According to PBEsol, ZrSnO₄ (space group #5) has a formation enthalpy of -2.26 eV/atom.
At the PBE0 level, scandium aluminate (space group #155) (+2% biaxial strain in the (0001) plane) shows a computed minimum direct band gap of 6.587 eV.
At the r2SCAN level, tetragonal copper cadmium germanium selenide (+0.75% biaxial strain in the (110) plane) shows an ε_zz (z normal to the (110) plane) of -0.618 %.
At the PBEsol level, RbCs4F3Br2 (space group P4/mmm) (remark: without LO-TO splitting) shows an ω_max(Γ) of 208 cm⁻¹.
According to r2SCAN, MgO (space group Pm-3n) (remark: doubtful: it includes the strain energy of another functional's geometry) has a relative energy (rocksalt phase = 0) of 203.1 meV atom⁻¹.
At the MACE-MPA-0+D3(BJ) (machine-learned potential) level, WMo₃S₈ (space group #44) (-0.5% biaxial strain in the (010) plane) shows a strain-induced change in total energy of 1.023 meV atom⁻¹ and an average in-plane stress (tensile positive) of -1.847 GPa.
At the HSE06 level, a two-dimensional crystal of Sn₂SiGeSe₈ shows a computed VBM–CBM gap of 0.72 eV.
According to HSE06, Sn3TeSe3S2 (space group R3) has a computed VBM–CBM gap of 1.00 eV.
At the PBEsol level, HfTaCSi (space group R3m) shows a formation enthalpy of -0.61 eV/atom.
According to r2SCAN, InAlN₂ (space group #187) has a formation enthalpy of -0.46 eV/atom.
At the PBEsol level, NbW2Mo (space group Pm) (at 6 GPa) shows a DOS near E_F (about ±0.2 eV) of 0.422 states/eV per atom and a mean Fermi velocity ⟨v_F⟩ of 7.686 10⁵ m/s.
At the PBEsol level, anti-La2O3-type Mg₃Sb₂ (+1.6% uniaxial strain along [0001], other dimensions held) shows a computed minimum direct band gap of 1.092 eV.
As measured, unstrained Na2MoO4 (Fd-3m) has an optical gap of 4.57 eV (absorption edge from [F(R)hv]^2 plot, UV-Vis diffuse reflectance). According to PBE, Na2MoO4 (space group Fd-3m) (+1.5% biaxial strain in the (111) plane, other dimensions held) has a computed VBM–CBM gap of 4.30 eV.
According to vdW-DF-cx, Mo2PtAg (space group Pmm2) (-3.6% uniaxial strain along [010], other dimensions held) has a DOS near E_F (about ±0.2 eV) of 0.532 states/eV per atom.
At the EAM (force field) level, Fe₃CoPtNi (space group #156) shows a volume of 11.5 Å^3/atom.
At the HSE06 level, Li2MnTa3O8 (space group R3m) shows a computed VBM–CBM gap of 0.00 eV.
According to PBEsol, Ta₂WCo₉ (space group #160) (-0.75% uniaxial strain along [0001]) has a mean lateral strain ε_lat of 0.187 %.
At the r2SCAN level, Ba2SrSn3O9 (space group P4/mmm) shows a volume of 13.9 Å^3/atom.
According to PET-MAD-S 1.6 (machine-learned potential), silver tantalate (space group #221) (remark: without LO-TO splitting) has an ω_max(Γ) of 544 cm⁻¹.
At the MS2 level, cubic GeTe (space group Fm-3m) (remark: doubtful: the gap is so narrow that the bands may be crossed or inverted) shows a computed minimum direct band gap of 0.099 eV.
When Al0.5Ga0.5N (alloy, P63mc) is measured, the electronic permittivity is 4.4 (film, in the basal plane, infrared ellipsometry). According to PBEsol, CuAu-ordered AlGaN₂ has a lowest optical phonon frequency at Γ (imaginary shown as negative) of 251.5 cm⁻¹, a direction-averaged optical dielectric constant of 5.189, a directionally averaged long-wavelength refractive index of 2.278 and a birefringence (n_e − n_o) of -0.007.
At the PBE+D3(BJ) level, In6Ga2Te3Se5 (space group Pm) (-2% biaxial strain in the (001) plane) shows a strain-induced change in total energy of 5.669 meV atom⁻¹ and an average in-plane stress (tensile positive) of -1.531 GPa.
According to PBEsol, YSc₂In₂N₅ (space group #71) has an electron effective mass m* of 0.32 m_e.
According to LDA (VWN), BeBr2 (space group Ibam) (-2.4% uniaxial strain along [001]) has a computed VBM–CBM gap of 4.99 eV.
According to EAM (force field), Cu₇Ni (space group #225) (-2.4% biaxial strain in the (001) plane) has a volume of 11.6 Å^3/atom.
At the rSCAN level, B2 AgMg (space group #221) shows a DOS near E_F (about ±0.2 eV) of 0.277 states/eV per atom and a mean Fermi velocity ⟨v_F⟩ of 13.33 10⁵ m/s.
According to LAK, platinum digermanide (space group #58) (+4.5% shear strain between [010] and [100]) has a DOS near E_F (about ±0.2 eV) of 0.336 states/eV per atom.
According to optB86b-vdW, CoZnOTe (space group R3m) (-0.5% biaxial strain in the (0001) plane) has a DOS near E_F (about ±0.2 eV) of 0.513 states/eV per atom and a mean Fermi velocity ⟨v_F⟩ of 2.293 10⁵ m/s.
According to LDA, Au2AgSn (space group P-6m2) has a volume of 20.6 Å^3/atom.
At the PBEsol level, In3PAsSb (space group Cm) shows a volume of 29.0 Å^3/atom.
At the PBE+U level, FeZn₂F₆ (space group #136) shows a total magnetic moment per atom of 0.44 μB/atom.
According to PBE+U, KFeHf₂F₁₁ (space group #8) has an a-axis lattice constant of 9.412 angstrom, a lattice parameter b of 7.132 angstrom, a c-axis length of 7.733 angstrom and a β (conventional cell) of 115.1 °.